First-principles data

DFT (PBE) predicts that ilmenite-type ZnSnO3 [R-3] has a V/N of 12.1 Å³/atom. DFT (r2SCAN) gives Cd3BeZnSeTe4 [C222] a V/N of 29.9 Å³/atom. DFT-LDA gives Cr3MnS4 [P2/m] (remark: not the ground state) a calculated band gap of 0.00 eV. DFT-LDA predicts that the vanadium tin sulfide VSn3S8 [P2/m] (-0.75% [100] uniaxial strain) has an average DOS within approximately ±0.4 eV of the Fermi level of 0.345 states/eV per atom, a spin polarization around the Fermi energy of 38.19 % and a maximum site-projected spin moment of 0.689 μB. DFT (PBEsol) gives the iron nickel boride Fe3NiB4 [Imm2] (+2.4% biaxial strain parallel to (010)) an average DOS within approximately ±0.2 eV of the Fermi level of 0.553 states/eV per atom, a spin polarization around the Fermi energy of -53.79 %, a maximum site-projected spin moment of 1.449 μB, a ΔE vs. the undeformed cell of 12.64 meV/atom and a mean in-plane normal stress in the tension-positive convention of 10.54 GPa. DFT (PBE) gives LaSnPd2 [P4/mmm] a K0 of 85 GPa. DFT (PBEsol) predicts that the molybdenum niobium selenide MoNbSe4 [P-6m2] has an average DOS within approximately ±0.2 eV of the Fermi level of 0.467 states/eV per atom. PBE+D3(BJ) predicts that AlB3N2P2 [P3m1] (+1.2% biaxial strain parallel to (0001)) has a V/N of 10.9 Å³/atom. DFT (PBE) gives the bismuth ruthenium oxide BiRuO3 [R3c] (remark: doubtful: it includes the strain energy of another functional's geometry) a ΔHf of -0.77 eV per atom. Measurements on Cu2HgI4 (I-42m) find a band gap of 1.96 eV (film, optical measurement). GFN1-xTB (tight binding) gives beta-Cu2HgI4 a calculated band gap of 2.87 eV. PBE+D3(BJ) predicts that W3VS7Se [P3m1] has a ΔHf of -0.91 eV per atom. PET-OMat-S (machine-learned potential) predicts that the yttrium scandium indium nitride YScIn2N4 [Pmm2] (-0.8% [100] uniaxial strain) has a ΔE vs. the undeformed cell of 0.717 meV/atom and a uniaxial stress (+ tensile, − compressive) of -2.230 GPa. GFN1-xTB (tight binding) predicts that the gallium aluminum arsenide GaAlAs2 [P3m1] (-0.75% biaxial strain parallel to (0001)) has a ΔE vs. the undeformed cell of 1.087 meV/atom and a mean in-plane normal stress in the tension-positive convention of -1.022 GPa. DFT (PBE) predicts that a sheet of VCl3 has an average DOS within approximately ±0.2 eV of the Fermi level of 0.875 states/eV per atom, a spin polarization around the Fermi energy of 100 % and a maximum site-projected spin moment of 1.911 μB. DFT (PBEsol) predicts that Mg4SSeTe2 [P-42m] ((001)-plane biaxial strain: +1%, cell clamped out of plane) (remark: without LO-TO splitting) has a highest optical phonon frequency at Γ of 303 1/cm. DFT (PBE) gives Sr2CoAg intermetallic [Pnma] a net magnetization of 0.00 μB per atom. DFT (PBE) gives CrB-type YSi [Cmcm] (+1.2% biaxial strain parallel to (100)) an average DOS within approximately ±0.2 eV of the Fermi level of 0.558 states/eV per atom, a mean Fermi speed of 4.201 10⁵ m/s, a ΔE vs. the undeformed cell of 3.452 meV/atom and a mean in-plane normal stress in the tension-positive convention of 2.064 GPa. DFT (PBE) gives Ag2CdTl intermetallic [Pmm2] (-3% axial strain along [100] at fixed cross-section) a mean NN distance of 2.994 Å, a minimum first-shell distance around Cd of 2.968 Å and a largest Cd–ligand distance in the first coordination shell of 3.280 Å. DFT (PBEsol) predicts that the potassium copper titanium nitride KCuTiN2 [P-4m2] (+0.5% biaxial strain parallel to (001)) has a unit-cell parameter a of 3.577 Å, a c-axis lattice parameter of 6.128 Å, a crystal density of 3.780 g/cc, a mean NN distance of 2.170 Å, a minimum first-shell distance around Cu of 2.017 Å and a largest Cu–ligand distance in the first coordination shell of 2.017 Å. DFT (PBE) predicts that Ti2Mo2CN3 [P3m1] (-1.5% [0001] uniaxial strain) has a mean ε_trans of 0.378 %. hybrid DFT (HSE06) gives La4O4SSe [P2/m] (+3.6% biaxial strain parallel to (001)) a calculated band gap of 3.49 eV. optB86b-vdW predicts that NaSb2NbO6 [P4mm] (P = 4 GPa) has a hole conductivity effective mass (directional harmonic mean) of 1.011 m0. vdW-DF-cx predicts that PdSe2 [Pa-3] (+3% biaxial strain in the (010) plane, other dimensions held) has an average DOS within approximately ±0.4 eV of the Fermi level of 0.591 states/eV per atom. RPBE gives the cesium rubidium oxide Cs3Rb5O4 [Cm] (Cm chemical order, 42% hetero-pairs) a V/N of 39.7 Å³/atom. DFT (PBEsol) gives Ag3Pd3Sn2 intermetallic [Pm] an average DOS within approximately ±0.2 eV of the Fermi level of 0.356 states/eV per atom. rigid-ion Morse (force field) gives Ge2ZrTiO8 [P2] a V/N of 11.5 Å³/atom. DFT (PBEsol) predicts that B3PAsSb [P3m1] has a V/N of 14.3 Å³/atom. DFT (PBE) gives CaCu2O2 [I41/amd] (+1% biaxial strain in the (001) plane) a V/N of 13.7 Å³/atom. PBE+D3(BJ) gives the copper aluminum oxide CuAlO2 [P4mm] (fixed CuGaO2 cell) an average DOS within approximately ±0.2 eV of the Fermi level of 0.333 states/eV per atom and a mean Fermi speed of 4.896 10⁵ m/s. DFT (PBEsol) predicts that HfSnSi2O8 [Immm] has a calculated band gap of 2.52 eV. DFT (r2SCAN) gives V3Mn3Pb2 intermetallic [Pm] (remark: doubtful) a net magnetization of 0.84 μB per atom. MACE-MPA-0 (machine-learned potential) predicts that the scandium lanthanum indium oxide ScLa2InO6 [R3] (remark: without LO-TO splitting) has a highest optical phonon frequency at Γ of 601 1/cm.